Calculated properties

HSE06@PBE run on Li₂ZrWO₆ in R3 finished: calculated electronic band gap = 5.05 eV
GW (G0W0 from PBE) run on TlPbI₃ in Pm3̄m finished: calculated electronic band gap = 1.95 eV [experimental value: TlPbI3 (Cmcm): band gap 2.3 eV]
r2SCAN run on MgCd2Zn3O6 in Cm, +3.6% biaxial strain in the (100) plane finished: hole effective mass (harmonic mean over directions) = 0.608 m_e, strain energy E_s = 14.78 meV per atom, ⟨σ_∥⟩ (tension positive) = 5.049 GPa
r2SCAN+D4 run on Al3BN4 in P-43m (remark: without LO-TO splitting) finished: ω_max(Γ) = 791 cm^-1
PBE run on MnCoAsCl in P3m1, at a pressure of 4 GPa finished: calculated electronic band gap = 0.00 eV
PET-OMat-S (machine-learned potential) run on ordered Sc₀.₅In₀.₂₅Ga₀.₂₅N in Pmmm (remark: without LO-TO splitting) finished: ω_max(Γ) = 602 cm^-1
r2SCAN run on 1T-PtTe₂ finished: density of states N(E) averaged over approximately E_F ± 0.2 eV = 0.381 states/eV per atom, average Fermi velocity = 5.391 10⁵ m/s
PBEsol run on ordered Ga₀.₅Al₁.₅O₃ in R3, uniaxial strain ε = -1% along [112̄0] finished: mean atomic volume = 8.8 Å³ per atom
PBE run on ordered Zr₀.₅Ti₀.₅O₂ in C2/m, -1.5% biaxial strain parallel to (001) finished: first-shell Ti bond distance (max.) = 2.010 Å, relative change in the (001) interplanar spacing = 1.584 %
SCAN run on MgCrO₂ in P4/mmm (remark: not the ground state) finished: density of states N(E) averaged over approximately E_F ± 0.2 eV = 0.226 states/eV per atom, average Fermi velocity = 4.019 10⁵ m/s, degree of spin polarisation around E_F = 59.58 %, max. atomic spin moment m_s = 2.811 μ_B
PBEsol run on TaZrSi₂O₈ in Amm2, at a pressure of 1.5 GPa finished: cell parameter a = 3.651 Å, length of lattice vector b = 5.896 Å, lattice parameter c = 12.01 Å, crystal density = 5.864 g cm⁻³, average nearest-neighbour interatomic distance = 1.856 Å, avg. NN distance at the Ta site (4 neighbors) = 1.922 Å
PBEsol run on matlockite-type BaFCl finished: mean atomic volume = 22.8 Å³ per atom [experimental value: volume 23.56 Å³/atom (diffraction)]
PET-OMat-S (machine-learned potential) run on Hg₄Zn₂Se₃Te₃ in Pm finished: isotropic shear modulus μ (Hill approximation) = 15.18 GPa, Young's modulus E in the Hill approximation = 40.33 GPa
PBE run on beta-Ta in P42/mnm finished: mean atomic volume = 18.7 Å³ per atom [experimental value: Ta (P-421m): volume 18.44 Å³/atom (295 K, diffraction)]
r2SCAN run on Fe₃NiCr₈O₁₆ in P1 finished: max. atomic spin moment m_s = 3.590 μ_B
LDA run on GeSb₂Se₄, 2D form (remark: doubtful: the gap is so narrow that the bands may be crossed or inverted) finished: calculated direct gap E_g,dir = 0.381 eV
PET-MAD-S 1.6 (machine-learned potential) run on ZrMoN₂ in P6̄m2 finished: isotropic shear modulus μ (Hill approximation) = 27.65 GPa, Young's modulus E in the Hill approximation = 79.70 GPa, ν_VRH = 0.441
PET-MAD-S 1.6 (machine-learned potential) run on Na₃BaLuSe₄ in P4̄3m, uniaxial strain ε = +0.5% along [001] finished: strain energy E_s = 0.067 meV per atom, uniaxial stress σ (positive in tension) = 0.122 GPa
PBE+D3(BJ) run on α-quartz GeO₂ finished: mean atomic volume = 13.4 Å³ per atom [experimental value: volume 13.54 Å³/atom (298 K, diffraction)]
r2SCAN run on rock-salt GeSe in Fm3̄m finished: cell parameter a = 5.615 Å, crystal density = 5.687 g cm⁻³, average nearest-neighbour interatomic distance = 2.808 Å [experimental value: a = 5.73 Å (high-temperature cubic B1); GeSe (orthorhombic, Pnma): density 5.6 g/cm³ (298 K)]
rev-vdW-DF2 run on ZrMoS₄ in P3m1 finished: crystal density = 4.341 g cm⁻³, average nearest-neighbour interatomic distance = 2.494 Å, cell parameter a = 3.448 Å, lattice parameter c = 23.43 Å, avg. NN distance at the Mo site (6 neighbors) = 2.463 Å
vdW-DF-C09 run on ordered W₀.₂₅Mo₀.₇₅O₃ in Pm (remark: doubtful: it includes the strain energy of another functional's geometry) finished: formation energy from the elements = -2.13 eV per atom
WC run on CsCl-type TiRh (remark: doubtful: the cell is unstable against strain in DFT) finished: elastic constant C11 = 171.3 GPa, elastic constant C12 = 225.7 GPa, elastic constant C44 = 65.78 GPa
LDA run on CaSr3O8 in R-3 finished: mean atomic volume = 14.3 Å³ per atom